First-principles data

orthorhombic AgDySe2 (space group P212121, No. 19) was studied in hybrid DFT (HSE06) (remark: 4f levels left out), where its computed E_g^dir equals 2.01 eV. Measurements on Co2GeO4 (Fd-3m) find a band gap of 3.16 eV (diffuse reflectance). Within hybrid DFT (HSE06), spinel Co2GeO4 is found to have a computed E_g^dir of 3.30 eV. Within hybrid DFT (HSE06), AgF3 (space group P6122) is found to have a computed E_g^dir of 2.29 eV and a computed band gap including spin-orbit coupling of 2.04 eV. Within hybrid DFT (HSE06), C18H28CoN6O12 (space group P-1) is found to have a computed E_g^dir of 3.86 eV. triclinic AgCl8Hg2Tl (space group P-1, No. 2) was studied in hybrid DFT (HSE06), where its computed E_g^dir equals 1.97 eV, its computed band gap including spin-orbit coupling equals 1.87 eV and its computed minimum vertical band gap in the presence of SOC equals 1.98 eV. monoclinic C6H4PbS2 (space group P21/c, No. 14) was studied in hybrid DFT (HSE06), where its computed E_g^dir equals 1.95 eV, its computed band gap including spin-orbit coupling equals 1.55 eV and its computed minimum vertical band gap in the presence of SOC equals 1.67 eV. orthorhombic Cu3O4Sr (space group Cmmm, No. 65) was studied in hybrid DFT (HSE06), where its computed E_g^dir equals 3.36 eV. Within hybrid DFT (HSE06), monoclinic Cl4CsKMg (space group P21/m, No. 11) is found to have a computed E_g^dir of 6.42 eV and a computed band gap including spin-orbit coupling of 6.38 eV.